With rev-vdW-DF2, we obtain for PbSnS2 (R-3m) an average volume per atom of 25.5 Å³/atom.
Calculations on Al2 Ga2 N1 P3 (Pm) with GFN1-xTB (tight binding) yield an average volume per atom of 19.7 Å³/atom.
Experimentally, unstrained Si (Ia-3) has a volume of 18.26 Å³/atom (diffraction). With SCC-DFTB (tight binding), we obtain for elemental silicon-III (+2% equibiaxial strain in (001)) an average volume per atom of 19.1 Å³/atom.
As measured, Cs2GeCl6 (Fm-3m) has a volume of 29.56 Å³/atom (diffraction). With MACE-MPA-0+D3(BJ) (machine-learned potential), we obtain for vacancy-ordered double perovskite caesium hexachlorogermanate an average volume per atom of 30.4 Å³/atom.
Calculations on Ga8 S3 Se5 (Cm) (-3.6% equibiaxial strain in (100)) with PBE+D3(BJ) yield an average volume per atom of 22.3 Å³/atom.
With GGA-PBEsol, we obtain for Na4 O3 Sn1 (Cc) (-2.4% equibiaxial strain in (100)) an average volume per atom of 16.1 Å³/atom.
With GGA-PBE, we obtain for C4 Ge3 Si5 (Pm) (-0.8% equibiaxial strain in (100)) an average volume per atom of 13.6 Å³/atom.
With PET-OMat-S (machine-learned potential), we obtain for Br1 Cl5 Cs2 Pb2 (Cmmm) an average volume per atom of 38.7 Å³/atom.
With PBE+U, we obtain for Cr2 K1 O5 Rb3 (C2/c) an average volume per atom of 20.7 Å³/atom.
When unstrained AgCrSe2 (R3m) is measured, the volume is 20.74 Å³/atom (300 K, diffraction). With CHGNet 0.3.0 (machine-learned potential), we obtain for AgCrSe2 (R3m) (+0.5% biaxial strain in the (0001) plane) an average volume per atom of 21.5 Å³/atom.
With r²SCAN, we obtain for wurtzite-derived zinc silicon nitride (uniaxially strained by +1% along [100]) an average volume per atom of 10.3 Å³/atom.
With SevenNet-0 (machine-learned potential), we obtain for Ga1 In2 N4 Sc1 (Cm) (-0.5% equibiaxial strain in (001)) an average volume per atom of 14.5 Å³/atom.
Calculations on Cd1 Mg2 O8 Sn5 (Pm) (at p = 6 GPa) with PBE+D3(BJ) yield an average volume per atom of 15.0 Å³/atom.
As measured, CuAlO2 (P63/mmc) at ambient pressure has a volume of 9.99 Å³/atom (diffraction). With rigid-ion Morse (force field), we obtain for 2H delafossite copper aluminum dioxide (at p = 10 GPa) an average volume per atom of 9.3 Å³/atom.
Experiment gives unstrained AgCl (Fm-3m) a volume of 21.33 Å³/atom (diffraction). With GFN1-xTB (tight binding), we obtain for NaCl-type silver monochloride (uniaxially strained by -1.5% along [110]) an average volume per atom of 21.7 Å³/atom.
With PET-OMAD-S+D3(BJ) (machine-learned potential), we obtain for Bi2 Sb2 Se3 Te3 (Cm) an average volume per atom of 28.5 Å³/atom.